DFT results

Q: What does PBEsol give for InRhSc4 (P4/mmm)?
A: The lowest optical phonon at the zone centre (negative if imaginary) is 73.06 cm⁻¹.

Task: estimate the r²SCAN result for TlLi2AsI6 (R-3) (ε = +2% along [0001], all other strain components zero).
Answer: lowest optical phonon at the zone centre (negative if imaginary) 27.81 cm⁻¹, mean electronic relative permittivity 5.144 and long-wavelength refractive index (mean over directions) 2.268

Task: estimate the PET-OMAD-S (machine-learned potential) result for SnZn4SiO8 (F-43m).
Answer: lowest optical phonon at the zone centre (negative if imaginary) 79.95 cm⁻¹, mean lattice thermal conductivity at 300 K 4.088 W/(m K) and mean lattice thermal conductivity at 300 K with a single isotope of each element 4.132 W/(m K)

Task: estimate the PBEsol result for ZrNi2Cd3 (P6/mmm).
Answer: lowest optical phonon at the zone centre (negative if imaginary) -60.17 cm⁻¹

Q: What does PBEsol give for ZrSr6O8 (Fm-3m) (under 8 GPa pressure)?
A: The lowest optical phonon at the zone centre (negative if imaginary) is 72.49 cm⁻¹, the mean lattice thermal conductivity at 300 K is 8.006 W/(m K) and the mean lattice thermal conductivity at 300 K with a single isotope of each element is 8.039 W/(m K).

Q: What does MACE-MPA-0 (machine-learned potential) give for In3MgBa2 (Cm)?
A: The lowest optical phonon at the zone centre (negative if imaginary) is 54.01 cm⁻¹.

Q: What does PET-OMat-S (machine-learned potential) give for TaNb3AsSb3 (Pmm2)?
A: The lowest optical phonon at the zone centre (negative if imaginary) is 52.30 cm⁻¹.

Q: What does MACE-MPA-0 (machine-learned potential) give for Co2LuBGe (I4mm)?
A: The lowest optical phonon at the zone centre (negative if imaginary) is 115.7 cm⁻¹.

Task: estimate the Stillinger-Weber (force field) result for CdHgS2 (I-42d).
Answer: lowest optical phonon at the zone centre (negative if imaginary) 88.84 cm⁻¹

Task: estimate the PET-MAD-S 1.6 (machine-learned potential) result for Ba4N2FCl (R-3m).
Answer: lowest optical phonon at the zone centre (negative if imaginary) 31.43 cm⁻¹

Q: What does r²SCAN give for MoZnN2 (P63/mmc) (+1.5% (10-10) biaxial strain, out-of-plane dimension fixed)?
A: The lowest optical phonon at the zone centre (negative if imaginary) is 54.60 cm⁻¹.

Task: estimate the PBEsol result for fergusonite lutetium tantalate (C2/c) ((001) in-plane biaxial strain of -2.4%).
Answer: lowest optical phonon at the zone centre (negative if imaginary) 112.8 cm⁻¹, mean electronic relative permittivity 4.901 and long-wavelength refractive index (mean over directions) 2.214
Measurements on unstrained LuTaO4 (M'-type fergusonite, P2/a, P2/c) find an electronic permittivity of 4.18 (ceramic, 300 K, infrared reflectivity fit).

Task: estimate the HSE06 result for hcp Al (P63/mmc) (+0.8% uniaxial strain along [0001]).
Answer: lowest optical phonon at the zone centre (negative if imaginary) 138.1 cm⁻¹

Task: estimate the LDA result for Hf2N2Se (P63/mmc).
Answer: lowest optical phonon at the zone centre (negative if imaginary) 55.37 cm⁻¹, mean electronic relative permittivity 9.899, long-wavelength refractive index (mean over directions) 3.146 and birefringence (extraordinary less ordinary index) 0.106

Task: estimate the PBEsol result for InAl2Y6Mg3 (Immm).
Answer: lowest optical phonon at the zone centre (negative if imaginary) 50.47 cm⁻¹

Q: What does MACE-MPA-0 (machine-learned potential) give for Sc2SeTe (R-3m)?
A: The lowest optical phonon at the zone centre (negative if imaginary) is 106.9 cm⁻¹.

Task: estimate the PBEsol result for CdSr2O3 (I4/mmm) (under 4 GPa pressure) (remark: doubtful).
Answer: lowest optical phonon at the zone centre (negative if imaginary) 77.55 cm⁻¹

Task: estimate the r²SCAN result for KICl (Cm).
Answer: lowest optical phonon at the zone centre (negative if imaginary) 11.15 cm⁻¹, mean electronic relative permittivity 2.947 and long-wavelength refractive index (mean over directions) 1.717

Task: estimate the HSE06+D3(BJ) result for PtAsO2F6 (Cmmm).
Answer: lowest optical phonon at the zone centre (negative if imaginary) -503.7 cm⁻¹

Task: estimate the LDA result for InSc3O (Pm-3m).
Answer: lowest optical phonon at the zone centre (negative if imaginary) 158.5 cm⁻¹

Q: What does r²SCAN give for AuAsTe4 (C2/m)?
A: The lowest optical phonon at the zone centre (negative if imaginary) is 12.55 cm⁻¹.

Task: estimate the BLYP result for CaVO2H (P4/mmm) (remark: not the ground state; doubtful).
Answer: lowest optical phonon at the zone centre (negative if imaginary) 143.8 cm⁻¹

Task: estimate the HSE06 result for Mg3Ir2Rh (P4/mmm) (keeping the RhNi2Mg3 lattice).
Answer: lowest optical phonon at the zone centre (negative if imaginary) 97.64 cm⁻¹

Q: What does MACE-MPA-0 (machine-learned potential) give for In3Tl3AlAs7 (R3m)?
A: The lowest optical phonon at the zone centre (negative if imaginary) is 16.23 cm⁻¹.